Sr2GaSbO6 (space group #148) by DFT-HSE06 → calculated band gap Eg 3.33 eV; vs expt.: Sr2GaSbO6 (B-site ordered tetragonal double perovskite, I4/m): band gap 3.83 eV (powder, 300 K, diffuse reflectance)
TlBiS4 (space group #125) by vdW-DF3-opt2 → heat of formation -0.28 eV atom⁻¹
Be2PH (space group #63) by HSEsol → calculated minimum direct band gap 2.10 eV, density ρ 1.74 g cm⁻³, energy relative to competing phases 35 meV atom⁻¹
ZnSc2S4 (space group Fd-3m) by ensemble Monte Carlo (on r2SCAN's valleys corrected by HSE06) → (v_peak − vd(2E_peak))/v_peak for electrons 30 %, electron vd,max 1.66 10⁷ cm/s, electric field to reach 90% of the maximum electron drift velocity 110 kV/cm, electron drift mobility in the field direction from Monte Carlo simulation 240 cm² V⁻¹ s⁻¹, electric field at peak electron drift velocity 150 kV/cm, ensemble-averaged electron energy at a field strength of 100 kV/cm 0.118 eV
AlSiCN (space group P3m1), temperature: 300, grain: 20 by Boltzmann equation in r2SCAN → orientation-averaged phonon thermal conductivity at 300 K from r²SCAN Boltzmann transport calculations 300.86 W m-1 K-1, lattice thermal conductivity along the least conductive direction at 300 K (BTE, r2SCAN) 234.64 W m-1 K-1, max/min LTC anisotropy at 300 K (DFT-r2SCAN + BTE) 1.42, average relative linewidth ⟨Γ/ω⟩ at 300 K from the r2SCAN phonon Boltzmann equation 0.18 %, proportion of κL due to wave-like phonon tunnelling at 300 K (Boltzmann equation, r2SCAN) 0.03 %, average lattice thermal conductivity at 300 K for a grain size of 20 nm (r2SCAN) 29.8 W m-1 K-1
MgHgO2 (space group #166) by r2SCAN with independent particles and HSE06's gap, at 589 nm → optical birefringence at λ = 589 nm (provided ħω is below the direct bandgap) 0.409, refractive index at 589 nm (for photon energies below the direct gap) 2.32
Bi2GeO5 (space group #36) by DFT-PBEsol → bulk elastic modulus 73 GPa
K2NiO2 (space group #139) by r2SCAN+U → heat of formation -1.29 eV atom⁻¹
K4NaAlP2 (space group #72) by r2SCAN, from the optical spectrum → intraband plasma energy ħω_p 2.10 eV
Cr4Ti5GeO18 (space group P1) by HSEsol → calculated minimum direct band gap 3.21 eV, calculated band gap in the presence of spin-orbit coupling 3.11 eV, density ρ 4.86 g cm⁻³, energy relative to competing phases 35 meV atom⁻¹
TaO(AsO4) (space group Cmc21) by DFT-r2SCAN → heat of formation -2.23 eV atom⁻¹
Mn2PdO6 (space group #60) by r2SCAN+U → heat of formation -1.38 eV atom⁻¹